According to PBEsol, hexagonal Sn5Mg [P-62m] has a lowest optical phonon at the zone centre (negative if imaginary) of 28.75 cm⁻¹.
According to HSE06, TiSiCSn [R3m] has a net moment of 0.47 μB/atom.
At the r2SCAN level, tetragonal AlInBaTe4 [P4/nbm] shows a volume of 38.2 Å³/atom.
At the HLE17 level, rhombohedral NbCu3SeTe3 [R3m] shows a hole mass (harmonic mean over directions) of 0.512 m_e.
According to r2SCAN+SOC, CsCdTlCl6 [P312] has an energy of formation of -1.39 eV/atom.
At the MGGAC level, cubic RuScBa2O6 [Fm-3m] (remark: not the ground state) shows a largest spin moment on one atom of 2.114 μB. In experiments on it, the ordered moment is 2.04 μB (for Ru, 3 K, neutron powder diffraction).
According to BEEF-vdW, Y3Ge2 [R-3m] has a volume of 29.3 Å³/atom.
According to LDA, L1₂-ordered AgPt3 has a volume of 14.9 Å³/atom. In the lab, AgPt3 (Pm-3m) shows a volume of 14.83 Å³/atom (diffraction).
At the optB88-vdW level, KCaI3 [Cmcm] (remark: doubtful: it includes the strain energy of another functional's geometry) shows an energy of formation of -1.97 eV/atom.
At the HSE06+D3(BJ) level, In2BiSbSe4Te2 [Cm] shows a theoretical smallest direct gap of 0.901 eV.
According to rSCAN, orthorhombic SnZr2GeO8 [Cmmm] has a volume of 11.8 Å³/atom.
According to PET-OMat-S (machine-learned potential), Sc2Nb2O7 [C2/m] has a volume of 14.2 Å³/atom.
At the HSE06 level, monoclinic AlAg [Pm] shows a density of states within about 0.2 eV of the Fermi level of 0.206 states/eV per atom.
At the r2SCAN level, tetragonal Hf2SiP3 [P-4m2] shows a density of states within about 0.2 eV of the Fermi level of 0.250 states/eV per atom, a Drude plasma energy (mean over directions) of 4.147 eV, a Drude plasma energy (in the basal plane) of 4.901 eV, a Drude plasma energy (along c) of 1.886 eV, a resistivity times mean free path, ρλ (mean over directions) of 20.92 10⁻¹⁶ Ω m² and a resistivity times mean free path, ρλ (in the basal plane) of 15.30 10⁻¹⁶ Ω m².
At the r2SCAN level, tetragonal Cd4S2TeSe [I-4m2] (remark: doubtful: the cell and its end members may not have kept one structure) shows an energy of mixing from Cd2SSe and Cd2STe in the I41/amd structure of 14.93 meV/atom.
At the LDA level, orthorhombic chromium monoboride [Cmcm] (remark: doubtful: it includes the strain energy of another functional's geometry) shows an energy of formation of -0.57 eV/atom. When it is measured, the formation enthalpy is -75.31 kJ/mol (298 K).